compound	space group	case	measured	functional	remark	result
Tl2PdBrF3	Amm2	-	-	r2SCAN	-	E<sub>f</sub> -1.5 eV/atom
CsAg2TeCl	I4mm	-	-	r2SCAN	-	E<sub>f</sub> -0.8 eV/atom
In<sub>2</sub>K	Imma	-	-	r2SCAN	-	E<sub>f</sub> -0.3 eV/atom
PbPtLi<sub>2</sub>	F-43m	-	-	r2SCAN	-	magnetic moment per atom 0.0 μB per atom
ZnCa<sub>2</sub>Li	P4/mmm	-	-	r2SCAN	-	volumetric mass density 2.28 g/cm^3; E<sub>hull</sub> (compound itself excluded from the hull) 12 meV atom⁻¹; E<sub>coh</sub> 1.93 eV/atom; D(E<sub>F</sub>) 0.66 per eV per atom
lead hexaselenohypodiphosphate (Pb<sub>2</sub>P<sub>2</sub>Se<sub>6</sub>)	P2<sub>1</sub>/c	-	band gap = 1.88 eV	r2SCAN	-	calculated band-gap energy 2.0 eV
FeLiNaO<sub>3</sub>	Fdd2	-	-	r2SCAN+U	-	cell volume per atom 10 A^3/atom
BaLiSb	Pnma	-	-	r2SCAN	-	volumetric mass density 4.73 g/cm^3; E<sub>hull</sub> (compound itself excluded from the hull) 10 meV atom⁻¹; E<sub>coh</sub> 3.19 eV/atom
powellite (calcium molybdate)	-	-	band gap = 3.87 eV (powder, optical band gap)	HSE06	-	calculated band-gap energy 4.9 eV
BaBeAs2	Imm2	-	-	PBE	-	volumetric mass density 5.29 g/cm^3; E<sub>hull</sub> (compound itself excluded from the hull) -8 meV atom⁻¹; E<sub>coh</sub> 3.56 eV/atom
Nb3V3O13	Cm	-	-	r2SCAN	-	cell volume per atom 13 A^3/atom
NdSn4Sb4	P3m1	-	-	PBEsol	-	E<sub>f</sub> -0.2 eV/atom
MnReCl6	R-3	-	-	r2SCAN+U	-	maximum atomic magnetic moment μ<sub>max</sub> 4.46 μ_B; magnetic polarization J 0.13 T; energy change from FM to the most stable non-FM ordering -70 meV per magnetic atom
IrSi3P3	Cm	-	-	r2SCAN	-	E<sub>f</sub> -0.5 eV/atom
AgRb<sub>2</sub>Sb	Cmcm	-	-	r2SCAN	-	cell volume per atom 38 A^3/atom
Zr3Os3Ge2B	P-62m	-	-	r2SCAN	-	E<sub>f</sub> -0.7 eV/atom
Ca<sub>3</sub>BN<sub>3</sub>	P4/mmm	-	volume = 14.78 Å³/atom (diffraction)	r2SCANh	-	cell volume per atom 15 A^3/atom
Ca3NiCrO6	R-3c	-	-	r2SCAN	the magnetic order is undecided	magnetic moment per atom 0.0 μB per atom
Tm3Co4Ni3B2	C2/m	-	-	PBE	-	compression modulus 153 GPa
CdSrSb<sub>2</sub>	Pnma	-	-	r2SCAN	-	cell volume per atom 30 A^3/atom
CdHfTeO6	P321	-	-	r2SCANh	-	calculated minimum direct band gap 4.34 eV; volumetric mass density 7.66 g/cm^3
Hf<sub>2</sub>LaCsS<sub>6</sub>	C2/m	temperature: 300	-	Boltzmann equation in PET-MAD (on a structure that the potential relaxed and DFT didn't)	-	MLIP-BTE ⟨κ<sub>lat</sub>⟩ at 300 K 1.20 W/m-K; highest principal lattice thermal conductivity at 300 K from the Peierls–Boltzmann equation with a machine-learned force field 1.70 W/m-K; smallest eigenvalue of κ<sub>lat</sub> (ML potential, phonon BTE, T = 300 K) 0.40 W/m-K; highest-to-lowest directional ratio of lattice thermal conductivity κ<sub>l</sub> at 300 K obtained by solving the BTE with a machine learning potential (MLP) 4.23; mean lattice contribution to the thermal conductivity at 300 K with all elements monoisotopic (Boltzmann equation, machine-learnt potential) 1.20 W/m-K; mean frequency-normalised phonon linewidth at 300 K from MLIP-based Boltzmann transport 4.6 %
Fe<sub>4</sub>Ti<sub>3</sub>Sb<sub>3</sub>	P3m1	-	-	r2SCAN	-	cell volume per atom 16 A^3/atom
V<sub>4</sub>LiO<sub>5</sub>	P-1	-	-	r2SCAN+U	-	cell volume per atom 10 A^3/atom
AcAg<sub>3</sub>P<sub>3</sub>O<sub>12</sub>	Fm-3c	-	-	r2SCAN	-	cell volume per atom 15 A^3/atom
Rh<sub>3</sub>Y<sub>5</sub>	P6<sub>3</sub>/mcm	-	-	PBE	-	volumetric mass density 6.65 g/cm^3; E<sub>hull</sub> (compound itself excluded from the hull) 32 meV atom⁻¹; E<sub>coh</sub> 5.45 eV/atom; D(E<sub>F</sub>) 0.98 per eV per atom
Bi<sub>2</sub>YO<sub>4</sub>Br	P4/mmm	-	-	r2SCAN+rVV10	-	volumetric mass density 7.90 g/cm^3; E<sub>hull</sub> (compound itself excluded from the hull) -83 meV atom⁻¹; E<sub>coh</sub> 5.02 eV/atom
MnRuPd6	Fm-3m	-	-	r2SCAN	-	E<sub>f</sub> -0.1 eV/atom
double perovskite TaScBa<sub>2</sub>O<sub>6</sub>	-	-	-	HSE06	-	magnetic moment per atom 0.0 μB per atom
SnRa<sub>2</sub>K<sub>4</sub>As<sub>4</sub>	P6<sub>3</sub>cm	-	-	HSE06	-	calculated band-gap energy 1.1 eV
Bi<sub>3</sub>AuAg<sub>2</sub>Ba<sub>3</sub>	P-62m	-	-	r2SCAN	-	cell volume per atom 33 A^3/atom
Ir<sub>2</sub>Er<sub>6</sub>CaPo<sub>2</sub>	Imm2	compare: mixture	-	LDA	4f levels left out	volume in the local-density approximation 25.42 A^3/atom; LDA formation energy -0.827 eV/atom